First-principles data

crystal, symmetry, system, observed, theory, remark, result
B2 PdAl, Pm-3m, -, -, PBEsol, -, incompressibility 169 GPa
C, Fd-3m, +2% biaxial strain in the (001) plane, "unstrained C (diamond, Fd-3m): highest zone-centre phonon 1332 cm⁻¹ (single crystal, T2g, Raman)", PBE+D3(BJ), without LO-TO splitting, highest-frequency Γ mode without LO–TO splitting 1273 cm^-1
hexagonal TlGaSeTe, P-6m2, -, -, PBEsol+D3(BJ), -, volume 28.3 Å^3/atom
10H-SiC, P3m1, -, SiC (phase not stated): electron mass 0.6 m_e (mean value), TPSS, -, average electron effective mass 0.47 m0
hexagonal Ta5VN6, P-6, under uniaxial strain of +1% in the [1-100] direction, -, PBEsol, -, volume 11.0 Å^3/atom
trigonal ordered GaTe0.25Se0.5S0.25, P3m1, -1.5% biaxial strain parallel to (0001), -, HSE06, -, calculated minimum direct band gap 1.351 eV
hexagonal ZrSiC2, P63mc, +2.4% biaxial strain parallel to (0001), -, PBEsol, -, volume 13.6 Å^3/atom
trigonal ordered Cd0.75Mg0.25Se0.5Te0.5, P3m1, -, -, PBE, -, heat of formation -0.64 eV atom⁻¹
orthorhombic Mn2FePd3, Cmmm, applied [100]–[001] shear of +1.8%, -, SevenNet-0 (machine-learned potential), doubtful: it relaxed to a cell whose proportions differ from the given one's by over 8%, strain energy per atom 1.361 meV per atom; shearing stress 1.853 GPa
InGaP2, P3m1, +0.8% biaxial strain in the (0001) plane, -, MACE-MPA-0 (machine-learned potential), -, lowest zone-center optical phonon frequency (negative if imaginary) 69.09 cm^-1
cubic LiLu4AlSe8, F-43m, "+2.4% (110) biaxial strain, out-of-plane dimension fixed", -, PBE, -, average electron effective mass 0.24 m0
orthorhombic Na2MnTlF7, Ima2, -, -, PBE+U, -, total magnetic moment per atom 0.00 μB/atom
PbSnS2, -, freestanding sheet, -, RPBE, -, average electron effective mass 0.20 m0
monoclinic BiSbSeTe2, C2/m, "C2/m-ordered, unlike-pair fraction 67%", -, PBE+D3(BJ), -, energy difference ΔE with respect to the C2/m arrangement having 56% dissimilar-atom pairs 0.830 meV per atom
tetragonal Ni6InAs, P4/mmm, -1% biaxial strain parallel to (001), -, PBE, -, lattice parameter a 3.635 Å; unit-cell parameter c 7.390 Å; crystallographic density D_x 9.216 g/cm³; average nearest-neighbor distance 2.526 Å; d_min(In–first shell) 2.570 Å; distance from In to its farthest first-shell neighbor 2.674 Å
K2TaNbO6, P4/mmm, +0.5% biaxial strain in the (110) plane, -, PBEsol, -, perpendicular strain ε_⊥ along the (110) normal -0.331 %
Ce2ZrO6, P-3m1, +0.8% biaxial strain in the (0001) plane, -, mBJ, -, calculated energy band gap 1.85 eV
monoclinic RhMnS4, P21/c, -, -, PBEsol, -, lattice parameter a 5.485 Å; unit-cell edge length b 5.481 Å; unit-cell parameter c 5.485 Å; crystallographic density D_x 5.762 g/cm³; average nearest-neighbor distance 2.232 Å; β angle of the conventional unit cell 90.42 degrees
Au, Fm-3m, -, "volume 16.88 Å³/atom (293 K, diffraction)", BLYP, -, volume 19.0 Å^3/atom
monoclinic TaNb2VC2, Cm, -, -, PBE, -, volume 13.4 Å^3/atom
rhombohedral BiGaO3, R3c, -, -, MACE-MPA-0 (machine-learned potential), -, Hill shear modulus 40.21 GPa; VRH-averaged elastic modulus E 106.8 GPa; elastic modulus C11 215.8 GPa; elastic modulus C12 110.6 GPa; elastic modulus C13 36.96 GPa; elastic modulus C33 163.0 GPa
matlockite (PbFCl), -, -, "band gap 5.2 eV (single crystal, reflection spectroscopy)", PBE0@PBE, -, calculated minimum direct band gap 5.290 eV
tetragonal LiCuBr2, P-4m2, +1.5% biaxial strain parallel to (001), -, PET-MAD-S 1.6+D3(BJ) (machine-learned potential), -, volume 22.3 Å^3/atom
monoclinic Si2COS, Cc, under uniaxial strain of -2.4% in the [010] direction, -, PBEsol, -, hole effective mass (harmonic mean over directions) 1.263 m0; strain energy per atom 2.451 meV per atom; uniaxial stress σ (positive in tension) -1.954 GPa